Computed values

When the Ca-Ga-Al compound Ca₃Ga₄Al₂ in C2/m is calculated with DFT (r2SCAN), the calculated band gap is 0.0 eV. We ran DFT (PBEsol) on PtCo3Al4 in P4/mmm and found that its elastic constant C33 is 268.7 GPa, its elastic constant C44 is 123.6 GPa, its Poisson's ratio (Hill average) is 0.268, its longitudinal speed of sound in a polycrystal is 6.421 km/s, its transverse speed of sound in a polycrystal is 3.616 km/s and its elastic Debye temperature is 522.9 K. We ran r2SCAN+D3(BJ) on the lithium calcium chloride LiCaCl₃ in Cmc2₁ and found that its volume is 22 Å³/atom. When the calcium platinum nitride CaPtN in P4₂/mmc is calculated with DFT (PBEsol), the density of states within about 0.2 eV of the Fermi level is 0.289 states/eV per atom, the shear modulus (Hill average) is 52.03 GPa, the Young's modulus (Hill average) is 136.1 GPa, the elastic constant C11 is 359.4 GPa, the elastic constant C12 is 97.87 GPa and the elastic constant C13 is 49.92 GPa. We ran MACE-MPA-0+D3(BJ) (machine-learned potential) on the mercury zinc sulfide Hg₂Zn₅S₇ in I4̄m2 (remark: without LO-TO splitting) and found that its highest zone-center phonon is 313 cm-1. When the platinum sulfide PtS₂ in P6₃mc is calculated with QSGW, the calculated band gap is 1.7 eV. In the lab, PtS2 (P-3m1) shows a band gap of 0.95 eV (layer-type structure). When Y₅CN₄ in I4/m is calculated with PET-OMAD-S (machine-learned potential), the formation energy is -1.5 eV/atom. When NbMnNi2 in I4/mmm is calculated with AM05, the volume is 12 Å³/atom. We ran r2SCAN+rVV10 on the tin platinum sulfide SnPtS₄ in P3m1 (-1% biaxial strain in the (0001) plane) and found that its electron effective mass is 0.52 m_e. We ran DFT (PBEsol) on the indium gallium magnesium oxide InGaMgO₄ in R3m and found that its bulk modulus is 159 GPa. We ran PBEsol+DMFT on Co3Pt2PdNi2 in Pmmm and found that its largest lasting moment of a d shell in the paramagnet is 1.429 μB, its largest instantaneous moment of a d shell is 1.832 μB and its mass enhancement of the quasiparticles is 3.084. When the W-Mo compound W₃Mo₄ in Fmm2 (at 6 GPa) is calculated with MS-B86bl, the density of states within about 0.2 eV of the Fermi level is 0.550 states/eV per atom. When C₁₄H₁₄N₄O₄ in P1̄ (+3% biaxial strain in the (001) plane, other dimensions held) is calculated with r2SCAN+rVV10, the calculated smallest direct gap is 1.928 eV. We ran DFT (PBEsol) on the Ti-Nb-Cu compound Ti₃NbCu₂ in P4/mmm (+2.4% biaxial strain in the (100) plane) and found that its density of states within about 0.2 eV of the Fermi level is 1.425 states/eV per atom and its mean in-plane stress, positive in tension is -1.532 GPa. When the tin vanadium molybdenum sulfide Sn₂VMo₂S₁₀ in P3̄m1 is calculated with rVV10, the lattice constant a is 3.492 Å, the lattice constant c is 28.99 Å, the density is 4.344 g/cm³ and the mean distance to the nearest neighbour is 2.503 Å. When the gallium aluminum arsenide GaAlAs₂ in Cm is calculated with DFT (PBEsol), the electron effective mass is 0.08 m_e. When C8H22N2O20 in P-1 (at 4.5 GPa) is calculated with rev-vdW-DF2 (remark: doubtful), the electron effective mass is 6.66 m_e. When the calcium magnesium rhodium oxide Ca₂MgRhO₆ in R3̄ (on the lattice of Sr2MgRhO6) is calculated with DFT (r2SCAN), the magnetic moment is 0.3 μB/atom. When the plutonium germanide PuGe in Pnma is calculated with DFT (PBEsol), the magnetic moment is 2.9 μB/atom. When Pb5S2SeTe2 in I4mm (+0.8% biaxial strain in the (110) plane) is calculated with HSEsol, the calculated smallest direct gap is 0.928 eV. When hcp Co in P63/mmc (-0.8% uniaxial strain along [1-100]) is calculated with TM, the volume is 10 Å³/atom. When unstrained Co (P63/mmc) is measured, the volume is 11.07 Å³/atom (diffraction). We ran DFT (r2SCAN) on Fe4Pt3Ni2 in C2/m (remark: doubtful: it includes the strain energy of another functional's geometry) and found that its formation energy is -0.2 eV/atom. We ran DFT (r2SCAN) on the iron aluminum tin carbide Fe₆AlSnC₂ in P4/mmm (P4/mmm order with 33% unlike pairs) and found that its density of states within about 0.4 eV of the Fermi level is 0.692 states/eV per atom, its spin polarisation near the Fermi level is -44.75 %, its largest spin moment on one atom is 2.046 μB and its energy relative to the Fm-3m order is -4.507 meV/atom. When Al₈P₇As in Fmm2 is calculated with hybrid DFT (HSE06), the calculated band gap is 2.2 eV.